Simulation summary

ScAgS2 (space group P3m1) by HSE → enthalpy of formation -1.43 eV/atom
VPt3 (space group Pm-3m), at 3 GPa by GGA-PBEsol → density of electronic states g(E) within roughly 0.2 eV on either side of the Fermi level 1.054 states/eV per atom, spin polarisation near the Fermi level 73.69 %, largest local spin magnetic moment μ_spin 1.382 Bohr magnetons [experiment: VPt3 (phase not stated) at ambient pressure: ordered moment 1 μB (for V, 1.7 K, atomically ordered)]
Al3B5Sb5As3 (space group P3m1) by PET-OMAD-S (machine-learned potential) → polycrystalline shear modulus in the Voigt-Reuss-Hill approximation 42.33 GPa, modulus of elasticity (Hill average) 108.0 GPa, C11 127.2 GPa, C12 46.16 GPa, C13 47.53 GPa, C33 196.2 GPa
rhombohedral ZnAl4As4S (space group R3m, #160) by MACE-MPA-0+D3(BJ) (machine-learned potential) → cell volume per atom 22.2 Å^3/atom
tetragonal FePd3Ni12 (space group P4/mmm, #123) by MACE-MPA-0 (machine-learned potential) → cell volume per atom 11.9 Å^3/atom
TaTi2Se4Te2 (space group P3m1), -1% biaxial strain in the (0001) plane by rMS-RPBEl (remark: doubtful: the average over energy may be far from the value at the Fermi level itself, and can even change the other way) → density of electronic states g(E) within roughly 0.2 eV on either side of the Fermi level 0.709 states/eV per atom
trigonal CuNi2InSb (space group P3m1, #156) by r2SCAN+rVV10 → enthalpy of formation -0.12 eV/atom
monoclinic Ba2UAu2S5 (space group C2/m, #12) by r²SCAN (remark: doubtful: the cell isn't fully relaxed) → net magnetization 0.20 Bohr magnetons per atom
cubic YTiF6 (space group Fm-3m, #225) by SCAN+rVV10 → net magnetization 0.12 Bohr magnetons per atom
tetragonal TiIr2Al5 (space group I4/mmm, #139) by MACE-MPA-0 (machine-learned potential) → lowest q = 0 optical phonon frequency ν_opt (minus sign if imaginary) 91.00 1/cm
monoclinic In2GaTeSe2 (space group Cm, #8) by LDA → electron band mass 0.08 m_0
orthorhombic CdZnS2 (space group Amm2, #38) by AM05 → cell volume per atom 19.4 Å^3/atom
tetragonal Na2SnBrI3 (space group I4mm, #107), at 3 gigapascals by GW (G₀W₀@r2SCAN) → theoretical min. direct gap 1.072 eV
monoclinic Ba5YO6 (space group C2/m, #12) by MACE-MPA-0 (machine-learned potential) (remark: without LO-TO splitting) → highest Γ-point phonon frequency 331 1/cm
WSe3O12 (space group C2), +2% uniaxial strain along [001] by PET-MAD-S 1.6 (machine-learned potential) → energy relative to the unstrained structure 3.042 meV/atom, tension-positive uniaxial stress 5.037 GPa
rhombohedral Rb2K2CdBi2 (space group R-3m, #166) by GAM → enthalpy of formation -0.24 eV/atom
hexagonal FeNiP (space group P-62m, #189) by PBEsol+DMFT → maximum dynamically screened moment of a d shell in the paramagnetic state 0.983 Bohr magnetons, highest instantaneous on-site magnetic moment of the d electrons 1.934 Bohr magnetons, quasiparticle mass enhancement 2.438
monoclinic ZnWO4 (space group C2, #5) by GGA-PBEsol → cell volume per atom 11.4 Å^3/atom [experiment: ZnWO4 (P2/c): volume 11.03 Å³/atom (diffraction)]
tetragonal Li2CuCl3 (space group I4/mmm, #139) by SCAN → theoretical bandgap 1.66 eV
Cd6InSb (space group I4/mmm) by HISS (remark: doubtful) → density of electronic states g(E) within roughly 0.2 eV on either side of the Fermi level 0.341 states/eV per atom
CoPd4Ni2Cu (space group P4mm), +2% biaxial strain in the (001) plane, other dimensions held by GGA-PBEsol → density of electronic states g(E) within roughly 0.2 eV on either side of the Fermi level 1.279 states/eV per atom, spin polarisation near the Fermi level -69.62 %, largest local spin magnetic moment μ_spin 2.036 Bohr magnetons, energy relative to the unstrained structure 13.17 meV/atom, ⟨σ_∥⟩ (tension positive) 7.726 GPa
monoclinic MgBi2O4 (space group C2/m, #12), at 3 gigapascals by HSE → theoretical min. direct gap 3.305 eV, harmonic average of the effective mass of holes over crystal directions 0.869 m_0
hexagonal MnNi7 (space group P-6m2, #187) by LDA → net magnetization 0.84 Bohr magnetons per atom
tetragonal YSc2Pd3 (space group P4/mmm, #123) by PET-OMat-S (machine-learned potential) → C44 34.42 GPa, Poisson's ratio (Hill) 0.354, longitudinal wave velocity of the polycrystalline aggregate 4.501 km s⁻¹, S-wave velocity of the polycrystalline material 2.141 km s⁻¹, θ_D from the mean sound velocity 267.0 K